DFT results

[PET-MAD-S 1.6 (machine-learned potential)] HfV2C2 in Immm: atomic volume = 12 Å3/atom
[r²SCAN+rVV10] Hf₈Pt in No. 139: atomic volume = 21 Å3/atom
[PET-OMat-S (machine-learned potential)] FeRhPt₄ in No. 38: atomic volume = 15 Å3/atom
[PBEsol] Sr₂PtAl in No. 160: atomic volume = 33 Å3/atom
[PET-OMAD-S (machine-learned potential)] WCd₆ in No. 225: atomic volume = 21 Å3/atom
[MACE-MPA-0 (machine-learned potential)] monoclinic Ba₂BiTaO₆, -1.5% equibiaxial strain in (010): atomic volume = 16 Å3/atom
[GAM] GeC in P-6m2: atomic volume = 11 Å3/atom
[vdW-DF3-opt1] Hf₂ZrSe₃Te₃ in No. 156: atomic volume = 27 Å3/atom
[r2SCAN] Pb2SnSTeSe in Cm: atomic volume = 30 Å3/atom
[rev-vdW-DF2] Zr3V2Se10 in C2/m: atomic volume = 23 Å3/atom
[SevenNet-0 (machine-learned potential)] ordered InAs₀.₈₇₅Sb₀.₁₂₅ in No. 146, -3% [112̄0] uniaxial strain: atomic volume = 27 Å3/atom
[LDA] Heusler TiFe₂Ge: atomic volume = 11 Å3/atom
[r²SCAN+rVV10] C₅BCl₂MnO₅ in No. 43, 2 GPa: atomic volume = 14 Å3/atom [lab value: C5BCl2MnO5 (Fdd2) at ambient pressure: volume = 17.30 Å³/atom (173 K, diffraction)]
[r2SCAN] Cu2ZnSiSe4 in Pmn21, at 1.5 GPa: atomic volume = 21 Å3/atom
[r2SCAN] Y₂S₂Se in No. 5: atomic volume = 27 Å3/atom
[r2SCAN] Au₂InSn in No. 6, Pm-ordered, unlike-pair fraction 0%: atomic volume = 23 Å3/atom
[HSE06] Hf₂Cu₂AlSiAs₂ in No. 115: atomic volume = 16 Å3/atom
[rVV10] W₃Se₂Te₄ in No. 187: atomic volume = 25 Å3/atom
[r2SCAN] Zr2Ti2Fe2As3 in P1: atomic volume = 15 Å3/atom
[r2SCAN] In₅AlAs₂P₄ in No. 1: atomic volume = 26 Å3/atom
[PBEsol] AuPTe in Cm, +1.2% uniaxial strain along [010]: atomic volume = 22 Å3/atom
[SevenNet-0 (machine-learned potential)] La₅Pb₂O₁₂ in No. 12: atomic volume = 17 Å3/atom
[PET-MAD-S 1.6 (machine-learned potential)] Sn6N6TeS2 in P-31m: atomic volume = 16 Å3/atom
[HSE06+D3(BJ)] C8H18N2O4 in C2/m: atomic volume = 8 Å3/atom [lab value: volume = 8.38 Å³/atom (298 K, diffraction)]
[r2SCAN] FeIr₆Cu in No. 123, -1.2% [110] uniaxial strain: atomic volume = 14 Å3/atom
[r²SCAN+D3(BJ)] PdGeSe4 in P2/m: atomic volume = 22 Å3/atom
[rVV10] C₈H₂₆Al₂N₄ in No. 2 (remark: doubtful: the cell isn't fully relaxed): atomic volume = 8 Å3/atom
[rigid-ion Morse (force field)] ordered Mg₀.₅Zn₀.₅O in No. 8, +1.6% equibiaxial strain in (001): atomic volume = 12 Å3/atom
[HSE06+D3] P₂TeO₈ in No. 12: atomic volume = 15 Å3/atom
[SevenNet-0 (machine-learned potential)] D0a Cu₃Al: atomic volume = 12 Å3/atom
[PBEsol] HfNi5 in Cmmm: atomic volume = 12 Å3/atom
[r²SCAN+rVV10] TiMo₃Se₂Te₆ in No. 156: atomic volume = 25 Å3/atom